Simulation summary

1. Ta2Ni3 (space group P4/nmm): SevenNet-l3i5 (machine-learned potential) softest optical mode frequency at q = 0 (negative if unstable) 53.57 cm^-1
2. Ca2MnS3 (space group P-3m1), at the lattice parameters of Ca2MgS3: r2SCAN electron effective mass 0.49 m_e
3. C4H12Br6O4Ta2 (space group P-1): PBEsol (remark: doubtful: it includes the strain energy of another functional's geometry) E_f -0.84 eV atom⁻¹
4. KZnSbBr2Cl4 (space group C2): SCAN+rVV10 (remark: doubtful) hole conductivity effective mass (directional harmonic mean) 3.283 m_e
5. GaB4As3PSb (space group P1), pressure: 6 GPa: r2SCAN hole conductivity effective mass (directional harmonic mean) 0.223 m_e
6. WC-type vanadium(IV) carbide: r2SCAN mean atomic volume 9.3 Å^3/atom [experiment: VC (Fm-3m): volume 9.14 Å³/atom (diffraction)]
7. Cs2CaCd2S4 (space group C2/m): LDA electron effective mass 0.27 m_e
8. Ir3PtAl4 (space group P2/m): PET-MAD-S 1.6 (machine-learned potential) (remark: without LO-TO splitting) highest-frequency Γ mode without LO–TO splitting 365 cm^-1
9. CaPb2Hf3O9 (space group Cmmm), pressure: 4.5 GPa: vdW-DF-cx (remark: doubtful) hole conductivity effective mass (directional harmonic mean) 1.633 m_e
10. W2TaSe4Te2 (space group P3m1): r2SCAN+rVV10 mean atomic volume 23.2 Å^3/atom
11. Pb2ZnWO6 (lead zinc tungstate) (space group Fm-3m): AM05 C11 214.5 GPa, C12 123.7 GPa, C44 -10.97 GPa
12. LaNd2SnO (space group P4/mmm), -1% (001) biaxial strain: HISS (remark: doubtful: the cells may be in different spin or electronic states, so their differences needn't come from the stated change) net magnetic moment μ 1.37 μ_B/atom
13. InGa3AsSb3 (space group Amm2): r2SCAN E_f -0.26 eV atom⁻¹
14. 2H-YCuO2 (space group P63/mmc), +2.4% biaxial strain in the (10-10) plane: r2SCAN (remark: doubtful) hole conductivity effective mass (directional harmonic mean) 2.141 m_e
15. Nb5Zn (space group P4/mmm): WC computed band gap 0.00 eV
16. YNiAu4 (space group F-43m): rSCAN (remark: doubtful: it includes the strain energy of another functional's geometry) E_f -0.21 eV atom⁻¹